Computed values

formula	space group	theory	remark	result	expt.
CoFeF6	P-1	r²SCAN+U	-	largest atomic moment 4.08 μB; magnetisation 0.03 T; lead of parallel spins over the best other order -112 meV per magnetic atom	-
BaZrO$_2$	#99	r²SCAN	-	largest atomic moment 0.12 μB; magnetisation 0.00 T; size of the spin polarisation at Fermi level 6 %	-
Fe$_2$InIrO$_6$	#164	r²SCAN	-	largest atomic moment 3.61 μB; magnetisation 0.00 T; lead of parallel spins over the best other order -236 meV per magnetic atom	-
La$_2$V$_2$Ge$_3$	#71	r²SCAN	-	largest atomic moment 1.64 μB; magnetisation 0.00 T; size of the spin polarisation at Fermi level 0.00 %; lead of parallel spins over the best other order -5 meV per magnetic atom	-
Li$_2$RuWO$_6$	#1	r²SCAN+U	-	largest atomic moment 1.03 μB; magnetisation 0.00 T; lead of parallel spins over the best other order -1.7 meV per magnetic atom	-
ErMn$_2$Si$_2$	#139	r²SCAN	4f moments left out	largest atomic moment 2.35 μB; magnetisation 0.00 T; size of the spin polarisation at Fermi level 0.00 %; lead of parallel spins over the best other order -31 meV per magnetic atom	ordered moment 8.9 μB (for Er, 1.8 K, neutron powder diffraction)
Ba6Si	R-3	r²SCAN	the magnetic order is undecided	largest atomic moment 0.20 μB; magnetisation 0.05 T; size of the spin polarisation at Fermi level 67 %	-
CsFeO$_2$	#57	r²SCAN+U	-	largest atomic moment 3.66 μB; magnetisation 0.00 T; lead of parallel spins over the best other order -357 meV per magnetic atom	CsFeO2 (Pbca): ordered moment 3.9 μB (for Fe, neutron powder diffraction)
TiTa$_2$FeCoGeC$_3$	#99	r²SCAN	the magnetic order is undecided	largest atomic moment 1.92 μB; magnetisation 0.11 T; size of the spin polarisation at Fermi level 19 %; lead of parallel spins over the best other order -7 meV per magnetic atom	-
La$_2$Be$_2$GeSi	#187	r²SCAN	-	largest atomic moment 0.16 μB; magnetisation 0.11 T; size of the spin polarisation at Fermi level 30 %	-
Na$_2$WTcO$_6$	#14	r²SCAN+U	-	largest atomic moment 1.50 μB; magnetisation 0.00 T; lead of parallel spins over the best other order -147.7 meV per magnetic atom	-
Fe$_2$MoO$_4$ (molybdenum ferrite)	#12	r²SCAN+U	the magnetic order is undecided	largest atomic moment 3.73 μB; magnetisation 0.15 T; lead of parallel spins over the best other order -205 meV per magnetic atom	Fe2MoO4 (inverse spinel, Fd-3m): saturation moment per atom 0.0257 μB (0 K)
CrRu3Si4	R3	r²SCAN	-	largest atomic moment 2.36 μB; magnetisation 0.23 T; size of the spin polarisation at Fermi level 94 %; lead of parallel spins over the best other order 4 meV per magnetic atom	-
Nb$_2$SiO$_5$	#15	r²SCAN	-	largest atomic moment 0.35 μB; magnetisation 0.00 T; lead of parallel spins over the best other order -13 meV per magnetic atom	-
Gd$_3$Y$_{13}$O$_{23}$	#1	r²SCAN	the magnetic order is undecided	largest atomic moment 6.87 μB; magnetisation 0.13 T; lead of parallel spins over the best other order -16 meV per magnetic atom	-
Na$_2$Mn(SO$_4$)$_2$·2H$_2$O	#14	r²SCAN+U	-	largest atomic moment 4.27 μB; magnetisation 0.00 T; lead of parallel spins over the best other order -2 meV per magnetic atom	-
Fe3Ni3Sb4	P2/m	r²SCAN+rVV10	the magnetic order is undecided	largest atomic moment 2.83 μB; size of the spin polarisation at Fermi level 24 %	-
Y$_2$CoVN$_4$	#2	r²SCAN	-	largest atomic moment 1.50 μB; magnetisation 0.00 T; size of the spin polarisation at Fermi level 0.00 %; lead of parallel spins over the best other order -29 meV per magnetic atom	-
Fe$_2$ScSbS$_5$	#11	r²SCAN+rVV10	-	largest atomic moment 3.33 μB; magnetisation 0.00 T; size of the spin polarisation at Fermi level 0.00 %	-
Ni$_2$WO$_6$	#2	r²SCAN+U	-	largest atomic moment 1.59 μB; magnetisation 0.24 T; size of the spin polarisation at Fermi level 100 %; lead of parallel spins over the best other order 7 meV per magnetic atom	-
VCuSi	#15	r²SCAN	the magnetic order is undecided	largest atomic moment 0.76 μB; magnetisation 0.05 T; size of the spin polarisation at Fermi level 13 %; lead of parallel spins over the best other order 0.0 meV per magnetic atom	-
Ba$_2$MoN$_2$	#129	r²SCAN	-	largest atomic moment 0.38 μB; magnetisation 0.00 T; size of the spin polarisation at Fermi level 0.00 %; lead of parallel spins over the best other order -5 meV per magnetic atom	-
Ti$_3$CrFe$_2$N	#227	r²SCAN	-	largest atomic moment 2.08 μB; magnetisation 0.02 T; size of the spin polarisation at Fermi level 11 %; lead of parallel spins over the best other order -8 meV per magnetic atom	-
BiRuO$_4$	#63	HSE06	-	largest atomic moment 1.33 μB; magnetisation 0.00 T	-
ZnHfRuO$_6$	#150	r²SCAN+rVV10	-	largest atomic moment 1.23 μB; magnetisation 0.23 T; size of the spin polarisation at Fermi level 100 %; lead of parallel spins over the best other order 12 meV per magnetic atom	-
Ce$_3$EuErN$_5$	#11	r²SCAN	4f moments left out; the magnetic order is undecided	largest atomic moment 6.52 μB; magnetisation 0.62 T; size of the spin polarisation at Fermi level 76 %; lead of parallel spins over the best other order 0.0 meV per magnetic atom	-
NbMoMn$_3$P$_5$	#186	r²SCAN+rVV10	-	largest atomic moment 2.81 μB; magnetisation 0.00 T; size of the spin polarisation at Fermi level 0.00 %; lead of parallel spins over the best other order -44 meV per magnetic atom	-
ScCo$_6$Ga$_6$	#71	PBEsol	the magnetic order is undecided	largest atomic moment 0.61 μB; magnetisation 0.19 T; size of the spin polarisation at Fermi level 52 %; lead of parallel spins over the best other order 3 meV per magnetic atom	-
HfMnZn$_2$	#164	r²SCAN	-	largest atomic moment 4.14 μB; magnetisation 0.00 T; size of the spin polarisation at Fermi level 0.00 %; lead of parallel spins over the best other order -28 meV per magnetic atom	-
SrTiO	#13	r²SCAN	-	largest atomic moment 0.68 μB; magnetisation 0.00 T; size of the spin polarisation at Fermi level 0.00 %; lead of parallel spins over the best other order -18 meV per magnetic atom	-
TbMnO3	Pnma	r²SCAN	4f moments left out	largest atomic moment 3.23 μB; magnetisation 0.00 T; lead of parallel spins over the best other order -6 meV per magnetic atom	-
Fe$_3$In$_5$O$_{12}$	#187	r²SCAN	-	largest atomic moment 3.72 μB; magnetisation 0.00 T; lead of parallel spins over the best other order -245 meV per magnetic atom	-